Computed values

mTASK predicts that Ag2CuF4 (Cmce) has a calculated energy gap of 1.4 eV.

DFT (PBEsol) predicts that La4BiS7 (P-4m2, no. 115) (P = 1 GPa) has a volume per atom of 23 Å3/atom.

DFT (PBEsol) predicts that TiCuB (P-3m1, no. 164) (under biaxial strain of +1.5% in the (0001) plane) (remark: doubtful: the average over energy may be far from the value at the Fermi level itself, and can even change the other way) has a DOS near EF (about ±0.2 eV) of 0.441 states/eV per atom.

TASK gives AgAu3Ga4O8 (R-3m, no. 166) a hole effective mass mh* harmonically averaged over directions of 0.386 mₑ.

PET-OMAD-S (machine-learned potential) gives Pt2CuZn (I4/mmm, no. 139) a Voigt–Reuss–Hill shear modulus of 62.67 GPa, an aggregate Young's modulus Y (VRH) of 169.8 GPa, a C11 of 271.9 GPa, a C12 of 152.2 GPa, a C13 of 174.3 GPa and a C33 of 216.9 GPa.

MS-B86bl predicts that MnCo3Fe2Ni2 (P-4m2) (remark: not the ground state) has a DOS near EF (about ±0.2 eV) of 0.830 states/eV per atom, a spin polarisation in the vicinity of the Fermi level of -37.36 % and a maximum local spin moment of 3.153 μ_B.

PET-OMat-S+D3(BJ) (machine-learned potential) gives Ba2UCu2S5 (C2/m, no. 12) a lowest optical-branch frequency at the BZ center (negative for an imaginary mode) of 65.41 cm^-1.

HISS gives Ta5Cr4Ni (P4/mmm, no. 123) a volume per atom of 14 Å3/atom.

DFT (PBEsol) predicts that Lu2ScAlO6 (C2/m, no. 12) (uniaxial strain ∥ [010]: +3%, transverse dimensions constant) has a lowest optical-branch frequency at the BZ center (negative for an imaginary mode) of -52.66 cm^-1, a mean clamped-ion dielectric constant of 4.523 and a long-wavelength refractive index n∞ averaged over polarisation directions of 2.127.

DFT (PBEsol) predicts that UAu2 (P6/mmm, no. 191) (remark: not the ground state) has a ΔHf of -0.2 eV per atom.

DFT (r2SCAN) gives Cr2Rh2C (R-3m, no. 166) a ΔHf of 0.0 eV per atom.

In the lab, C4H8N2OS (P21/c) at ambient pressure shows a volume of 10.29 Å³/atom (298 K, diffraction). rVV10 gives C4H8N2OS (P21/c, no. 14) (P = 2 GPa) a volume per atom of 8 Å3/atom.

DFT (PBEsol) predicts that Sr4Sc2C (I41/amd, no. 141) (P = 1.5 GPa) has a DOS near EF (about ±0.4 eV) of 1.996 states/eV per atom.

HSE12s+SOC gives Ti3Pd5 (P4/mmm, no. 123) (P = 5 GPa) a calculated energy gap of 0.0 eV.

hybrid DFT (HSE06) predicts that La2Ni2SnSiAs2 (P4mm, no. 99) (remark: without LO-TO splitting) has a maximum zone-center phonon frequency (no LO-TO splitting) of 350 cm^-1.

DFT (PBEsol) predicts that MnAu9Cu2 (P4/mmm, no. 123) has a volume per atom of 16 Å3/atom.